DFT results

* GeSi3 in #63, uniaxial strain ε = +4.5% along [001]: r2SCAN meta-GGA cell volume per atom 21.2 Å³/atom
* Ga4PAs2Sb in #156: GFN1-xTB (tight binding) lowest zone-center optical phonon frequency (negative if imaginary) 29.68 1/cm
* AgCrZrSe4 in #10: r2SCAN meta-GGA magnetic moment per atom 0.43 μB/atom
* LiO (dilithium peroxide) in #189: PET-OMat-S (machine-learned potential) cell volume per atom 8.4 Å³/atom [experiment: LiO (P63/mmc): volume 8.47 Å³/atom (diffraction)]
* LiCH3O3 in Pna21, -1.5% biaxial strain in the (001) plane, other dimensions held: PBE+D3(BJ) (remark: doubtful) electron effective mass m* 2.89 m0
* AuScTe2 in #164: r2SCAN+rVV10 computed band gap 0.00 eV
* chalcopyrite zinc germanium diphosphide: DFT (PBE) cell volume per atom 20.5 Å³/atom [experiment: volume 20.05 Å³/atom (diffraction)]
* GeSiCSn in #156, under biaxial strain of +1.6% in the (0001) plane: DFT (PBE) cell volume per atom 19.6 Å³/atom
* GePbCSn in #156, under biaxial strain of -1.5% in the (0001) plane: RPBE cell volume per atom 25.4 Å³/atom
* YSc2In2N5 in #8, under biaxial strain of -2% in the (001) plane: DFT (PBE) average in-plane normal stress (+ tensile, − compressive) -7.376 GPa
* LiAgH2O2 in #28, at a pressure of 6 GPa: DFT-LDA computed minimum direct band gap 1.079 eV
* NiAl2 in #12: DFT (PBE) electronic density of states near the Fermi level (within about 0.2 eV) 0.341 states/eV per atom
* Li2BiNbO6 in #146: DFT-LDA ΔH_f -2.17 eV per atom
* GeSiO4 in #4: DFT-LDA cell volume per atom 13.6 Å³/atom
* RuNiGeSi in Pm: DFT-LDA (remark: doubtful: it includes the strain energy of another functional's geometry) ΔH_f -0.46 eV per atom
* IrPtSi2 in Pmn21: DFT (PBE) (remark: without LO-TO splitting) highest optical phonon frequency at Γ 435 1/cm